DFT results

Formula; Space group; Functional; Volume [Å³ per atom]; expt.
cubic WO3; -; r²SCAN; 14; WO3 (P21/c): volume = 13.24 Å³/atom (diffraction)
γ-Ge3N4; Fd-3m; r²SCAN; 10; -